Simulation summary

Q: What does MS0 give for AlGaSe5 (space group I-4) (at 0.5 GPa)?
A: The volume is 25.2 Å³/atom.

Q: What does PBEsol give for tetragonal MoCo4 (space group I4/m, no. 87)?
A: The volume is 11.1 Å³/atom.

Task: estimate the G0W0+BSE result for dehydroxylated pyrophyllite (Al2Si4O11) (space group P-1).
Answer: binding energy of the lowest direct exciton 1.145 eV, energy of the lowest bright exciton 6.067 eV and refractive index at 589 nm with excitons 1.584

Q: What does PBEsol give for tetragonal Ba4Sc4AsP3 (space group I4mm, no. 107)?
A: The energy of formation is -0.98 eV/atom.

Q: What does SevenNet-0 (machine-learned potential) give for tetragonal Mg3InN3 (space group P4/mmm, no. 123)?
A: The shear modulus (Hill average) is 42.94 GPa, the Young's modulus (Hill average) is 114.9 GPa, the elastic constant C11 is 227.6 GPa, the elastic constant C12 is 69.91 GPa, the elastic constant C13 is 61.96 GPa and the elastic constant C33 is 223.5 GPa.

Task: estimate the LDA result for L12 NbRu3 (space group Pm-3m) (+1% uniaxial strain along [001]).
Answer: density of states within about 0.2 eV of the Fermi level 1.048 states/eV per atom, mean Fermi velocity 5.058 10⁵ m/s, energy relative to the unstrained cell 1.143 meV/atom and uniaxial stress, positive in tension 2.639 GPa

Q: What does r2SCAN+D3(BJ) give for Al4GeSb2Te (space group I-42m)?
A: The volume is 27.7 Å³/atom.

Task: estimate the r2SCAN result for orthorhombic TaN (space group Cmcm, no. 63).
Answer: phonon-limited resistivity at 300 K 20.2 μΩ cm
Measurements on TaN (phase not stated) find a resistivity of 135 μΩ cm (298 K, conductivity).

Task: estimate the HSE06 result for Sc4S7O (space group Cm) (remark: doubtful: it includes the strain energy of another functional's geometry).
Answer: energy of formation -1.82 eV/atom

Task: estimate the GFN1-xTB (tight binding) result for 2H-NbSe2 (space group P63/mmc) (+1.5% biaxial strain in the (0001) plane).
Answer: volume 18.2 Å³/atom
As measured, unstrained NbSe2 (P63/mmc) has a volume of 21.44 Å³/atom (diffraction).

Q: What does rVV10 give for trigonal Hf3S3Se2Te (space group P3m1, no. 156) (remark: without LO-TO splitting)?
A: The top optical phonon is 305 cm-1.

Task: estimate the DD-RSH-CAM result for ScGa2AlN4 (space group Amm2) (+0.75% uniaxial strain along [100]).
Answer: calculated smallest direct gap 4.203 eV